crystal, space group, system, theory, remark, result, measured
PdTaNbS6, -, "neutral S vacancy (site 5 of 6) in a sheet, 27-atom cell", DFT (LDA), -, electron work function 5.49 eV, -
SiSn, F-43m, "(110) surface, 12.7 Å film, hydrogen-capped", DFT-PBEsol, -, ionisation energy 4.45 eV, -
B1 HfN, -, "(0 0 1)-oriented surface, 11.2-Å-thick slab", DFT-PBEsol, -, electron work function 2.36 eV, HfN (Fm-3m): work function = 3.7 eV
Mo3Ta3N4, #99, -, TPSS, -, average DOS within approximately ±0.4 eV of the Fermi level 0.336 states/eV per atom, -
TiTa3C3, R3m, -, DFT (LDA), without LO-TO splitting, highest optical phonon frequency at Γ 711 cm⁻¹, -
TiO2-II, -, "neutral V_O defect, 24-site supercell", DFT-PBEsol, -, calculated widest DOS gap near the Fermi level EF 2.405 eV; calculated HOMO-LUMO gap 0.146 eV, "TiO2 (Pbcn): band gap = 3.18 eV (powder, nanostructure, valence-loss EELS and UV-VIS diffuse reflectance)"
MoS2, -, ultrathin sheet, DFT-r2SCAN, -, CBM depth below vacuum 4.39 eV, -
Bi2Pt2ScLu, #160, "(11-20)-oriented surface, 7.0-Å-thick slab", DFT-PBE, -, average nearest-neighbor distance 2.779 Å; film thickness (nucleus to nucleus) 5.266 Å; separation of the closest pair of atoms 2.628 Å, -
Nb3C2I, #164, "neutral I_Nb defect (6-fold site), 24-site supercell", DFT-PBEsol, -, average DOS within approximately ±0.4 eV of the Fermi level 0.511 states/eV per atom, -
In3Sc4N7, #8, "neutral Sc_In defect (site 3 of 3), 42-atom cell, chemical potentials of the pure elements", DFT-PBEsol, -, ΔEf -4.23 eV, -
simple cubic Ge, Pm-3m, -, DFT-PBEsol, -, average DOS within approximately ±0.4 eV of the Fermi level 0.460 states/eV per atom, -
HfScSi, #194, "(10-10)-oriented surface, 12.1-Å-thick slab", DFT-PBEsol, -, surface energy per unit area 1.76 J m⁻², -
In2Al2PAs2Sb, #65, -, PET-OMat-S (machine-learned potential), -, formation energy per atom 0.00 eV/atom, -
AlCdScO4, #160, "neutral V_Cd defect, 28-site supercell", DFT-PBEsol, -, M_tot per cell 2 μ_B; largest atomic spin magnetic moment 0.361 μ_B, -
Li4PCl, R-3m, -, PBE0@PBE, -, calculated direct band gap 2.147 eV, -
Ga2In2TeSe3, -, ultrathin sheet, DFT-PBEsol, -, average in-plane Young's modulus Y2D 56.23 N/m; alloy formation energy referenced to the corresponding InGaSe2 and InGaTe2 sheets -2.247 meV/atom, -
Si3N4, -, "(0001) film, about 7 Å thick, with P for the outermost N", HSE06@PBE, -, calculated direct band gap 3.041 eV, -
NbScSi2, #26, "(0 1 0)-oriented surface, 5.2-Å-thick slab", DFT-PBE, -, calculated energy band gap 0.00 eV, -
Bi3SbSeTe5, #8, -, r²SCAN+rVV10, -, lattice constant a 20.86 Å; length of lattice vector b 4.327 Å; c-axis length 7.486 Å; D_calc 7.260 g cm⁻³; average nearest-neighbor distance 2.986 Å; interaxial angle β in the conventional cell 97.28 deg, -
GaFeMnAs, #4, "(0 0 1)-oriented surface, 14.0-Å-thick slab", DFT (LDA), doubtful: it includes the strain energy of another functional's geometry, surface energy per unit area 1.90 J m⁻², -
Fe2As, #129, "Mn_Fe defect (12-fold site), 1 out of 16", DFT-r2SCAN, -, substitution energy -0.16 eV, -
TiTaRu2, P4/mmm, -, DFT-r2SCAN, doubtful, average DOS within approximately ±0.4 eV of the Fermi level 0.685 states/eV per atom, -
MoTaN2, #164, "neutral V_N defect, 36-atom cell, chemical potentials of the pure elements", DFT-PBEsol, -, ΔEf 2.94 eV, -
Al2O3, #160, "(11-20)-oriented surface, 7.5-Å-thick slab", DFT-r2SCAN, -, surface energy per unit area 1.76 J m⁻², Al2O3 (phase not stated): mean surface energy = 0.905 J/m² (face)
tetragonal InTlTe2, -, -, DFT (LDA), -, calculated widest DOS gap near the Fermi level EF 0.492 eV; calculated HOMO-LUMO gap 0.492 eV, band gap = 0.86 eV (indirect)
C4As3PTe2, -, ultrathin sheet, DFT-PBEsol, -, average nearest-neighbor distance 2.014 Å; z_max − z_min of the atomic positions 6.518 Å; lattice constant a 3.100 Å; length of lattice vector b 5.365 Å; average distance from As to its 3 nearest neighbors 2.013 Å; average distance from P to its 3 nearest neighbors 1.870 Å, -
WSi2, -, "thin film exposing the (001) face, ~8 Å thick, outermost Si replaced by Ge", DFT-PBE, -, electron work function 4.54 eV, -
Al3P2As, P3m1, "neutral P-on-Al antisite (next to 4 P), 24-atom cell, from the pure elements", MACE-MPA-0 (machine-learned potential), -, ΔEf 2.75 eV, -
ZnSn3O4, #25, "F_O defect (next to 2 Zn), 1 out of 16", PBE+D3(BJ), "doubtful: the moment doesn't fit the electron count, so bands are partly filled on this k-mesh", M_tot per cell 0.511 μ_B; largest atomic spin magnetic moment 0.013 μ_B, -
AlAs, -, "(10-10) film, about 14 Å thick, with Sb for the outermost As", PBEsol+D3, -, ionisation energy 4.50 eV, -
GaInSb2, #1, -, DFT-PBEsol, -, lattice constant a 6.326 Å; length of lattice vector b 7.724 Å; c-axis length 8.928 Å, -
Pt2Co5Fe3, #123, -, DFT-r2SCAN, doubtful: it includes the strain energy of another functional's geometry, formation energy per atom -0.18 eV/atom, -